cubic NaO4Cl (F-43m): calculated and measured properties

Lattice constant a
- experiment: 7.08 Å (cubic (H0_5), high-temperature phase, stable above 308 C)
- calculated, DFT-r2SCAN: 7.253 Å

Volume
- experiment: 15.88 Å³/atom (diffraction)
- calculated, DFT-PBE: 17.13 Å³/atom
- calculated, MACE-MPA-0 (machine-learned potential): 16.38 Å³/atom
- calculated, DFT-r2SCAN: 15.9 Å³/atom
- calculated, DFT-PBEsol: 16.15 Å³/atom